First-principles data

r2SCAN+rVV10 predicts that the cobalt manganese selenide CoMnSe2 in No. 115 has a mass density of 4.99 g/cm3, an energy above the convex hull of competing phases of 42 meV atom⁻¹ and an E_coh of 4.04 eV/atom. Measurements on As (R-3m) find a cohesive energy of 2.96 eV per atom (experimental). Measurements on As (grey, R-3m) find a density of 5.73 g/cm³ (293 K). r2SCAN+rVV10 predicts that As in No. 229 has a mass density of 6.70 g/cm3, an energy above the convex hull of competing phases of 570 meV atom⁻¹, an E_coh of 2.49 eV/atom and a density of states at the Fermi level of 0.51 per eV per atom. r2SCAN+U predicts that AgMnF3 in R3m has a calculated band-gap energy of 1.5 eV. HSE06 hybrid DFT predicts that KBaAs in P63/mmc has a calculated Eg^dir of 0.76 eV. r2SCAN meta-GGA gives CsBaF3 in R-3 a cell volume per atom of 26 Å³ per atom. When BiBr (C2/m) is measured, the band gap is 0.26 eV (4.2 K, scanning tunnelling spectroscopy away from step edges). HSE06 hybrid DFT gives α-BiBr a calculated Eg^dir of 1.07 eV. r2SCAN meta-GGA gives B4 C3 in No. 220 a cell volume per atom of 7 Å³ per atom. r2SCAN meta-GGA predicts that KTaF6 in Fm-3m has a calculated band-gap energy of 7.3 eV. r2SCANh gives Cu1 La3 S7 Si1 in No. 173 a ΔHf of -2.0 eV/atom. r2SCAN meta-GGA predicts that Ca13Ni2Zn4 in Immm has a cell volume per atom of 32 Å³ per atom. r2SCAN meta-GGA predicts that the potassium erbium copper selenide KEr2CuSe4 in No. 63 has a mass density of 6.25 g/cm3 and an energy above the convex hull of competing phases of -10 meV atom⁻¹. Measurements on Sr2Co2O5 (Ima2) find a volume of 13.36 Å³/atom (diffraction). r2SCAN meta-GGA predicts that the strontium cobalt oxide Sr2Co2O5 in No. 9 has a cell volume per atom of 13 Å³ per atom.